Simulation summary

Q: What does MACE-MPA-0 (machine-learned potential) give for molybdenum replacing vanadium (Mo_V) in C1 N2 Nb2 V1 (P6̄m2) (1 out of 4)?
A: The substitutional energy is 0.71 eV.

Task: estimate the DFT (PBEsol) result for the (100) surface plane of C54 titanium digermanide (Fddd) (film thickness 6.2 Å).
Answer: mean nearest-neighbor separation 2.542 Å, vertical distance between the film's topmost and bottommost nuclei 5.047 Å and minimum interatomic distance 2.506 Å

Q: What does HSE06 hybrid DFT give for a (11-20) film of GeTe (about 13 Å thick)?
A: The CBM depth below vacuum is 4.03 eV.

Q: What does PET-OMat-S (machine-learned potential) give for Pt substituting for Co in ScCo2Si2 (I4/mmm) (1 in 10)?
A: The substitutional energy is -0.36 eV.

Q: What does DFT (PBE) give for the (010) surface plane of Al1 As2 K2 Na1 (Ibam) (film thickness 15.1 Å)?
A: The surface energy per unit area is 0.16 J/m^2.

Task: estimate the DFT (PBE) result for a two-dimensional (2D) nanosheet of Hf1 S6 Sn2 (R3̄) (1 layer thick).
Answer: ionization potential 6.79 eV

Q: What does DFT (PBEsol) give for a neutral vacancy on the oxygen sublattice (V_O) (3-fold site) in monoclinic zirconium oxide (P2₁/c) (24-site supercell, μ_Zr at the Zr-rich limit) (remark: doubtful: it includes the strain energy of another functional's geometry)?
A: The ΔE_f is 1.03 eV.

Q: What does RPBE give for hafnium replacing titanium (Hf_Ti) in a sheet of titanium(IV) selenide (TiSe₂) (1 out of 12)?
A: The DOS near E_F (about ±0.4 eV) is 0.255 states/eV per atom.

Q: What does DFT (PBE) give for aluminum replacing lead (Al_Pb) in lead zirconate titanate 50/50 (Pb₂ZrTiO₆) (I4mm) (1 out of 8) (remark: doubtful: the moment doesn't fit the electron count, so bands are partly filled on this k-mesh)?
A: The total spin moment m_s of the cell is 0.704 Bohr magnetons and the maximum local spin moment is 0.185 Bohr magnetons.

Q: What does HSE06@PBE give for neutral aluminum on the indium site (Al_In) (site 3 of 3) in Al2 Ga1 In3 N6 (P3m1) (36-atom supercell)?
A: The calculated largest energy gap near the Fermi level is 1.557 eV and the calculated E_LUMO − E_HOMO is 1.557 eV.

Q: What does rSCAN give for a neutral As vacancy (next to 1 Al and 3 Ga) in InGaAlAs3 (P3m1) (24-atom cell)?
A: The calculated E_LUMO − E_HOMO is 0.000 eV.

Q: What does DFT (PBEsol) give for the (11-20) surface of WP (P-6m2) (11.2 Å film)?
A: The vacuum work function is 4.76 eV.

In experiments on InGaP2 (phase not stated), the band gap is 1.83 eV (p-type layer in tandem cell).
Q: What does HSE06@PBE give for the (110) surface of chalcopyrite InGaP2 (I-42d) (4.0 Å film)?
A: The calculated E_g is 2.50 eV.

Task: estimate the PET-OMAD-S (machine-learned potential) result for platinum replacing osmium (Pt_Os) in B2 Lu1 Os3 (P6/mmm) (1 out of 18).
Answer: substitutional energy -0.88 eV

Q: What does DFT (PBEsol) give for indium monobismuthide (InBi) (F4̄3m)?
A: The a-axis lattice constant is 6.723 Å, the density ρ is 7.078 g cm⁻³, the mean nearest-neighbor separation is 2.911 Å and the minimum interatomic distance is 2.911 Å.

Q: What does DFT (PBEsol) give for zinc blende aluminium phosphide (F4̄3m)?
A: The atomic volume is 20.5 Å3/atom.

Task: estimate the DFT-LDA result for the (112̄0) surface plane of F1 Ni1 V1 (R3m) (film thickness 6.6 Å).
Answer: DOS near E_F (about ±0.2 eV) 1.010 states/eV per atom

Task: estimate the r2SCAN meta-GGA result for the (110) surface of B2 LuAu (Pm-3m) (9.8 Å film).
Answer: vacuum work function 3.59 eV

Task: estimate the HSE06@PBE result for the (112̄0) surface plane of lithium hexafluorohafnate (Li₂HfF₆) (P3̄1m) (film thickness 7.5 Å).
Answer: calculated E_g 6.78 eV

Task: estimate the SevenNet-0 (machine-learned potential) result for niobium replacing zirconium (Nb_Zr) in C1 N1 Zr2 (R3̄m) (1 out of 14).
Answer: substitutional energy 1.00 eV

Task: estimate the HSE06 hybrid DFT result for the (112̄0) surface plane of Ge3 Si1 (P3m1) (d_slab = 8.0 Å, hydrogen termination).
Answer: CBM depth below vacuum 3.08 eV

In the lab, GeSe (Pnma) shows a band gap of 1.26 eV (nanostructure, 4 layers, diffuse reflectance).
Task: estimate the HSE06@PBE result for a two-dimensional (2D) nanosheet of rhombohedral germanium monoselenide (2 ML).
Answer: calculated E_g 1.47 eV

Task: estimate the DFT (PBE) result for Sn3PbF8 (Pm-3m) (remark: doubtful: it includes the strain energy of another functional's geometry).
Answer: formation energy referenced to the Fm3̄m phases of PbF₂ and SnF₂ 0.429 meV/atom

Q: What does DFT (PBEsol) give for Ba1 Ca1 Re1 S6 Sr1 (I4̄) (remark: doubtful: the cell and its end members may not have kept one structure)?
A: The formation energy referenced to the I4/m phases of Ba₂CaReS₆ and Sr₂CaReS₆ is -2.343 meV/atom.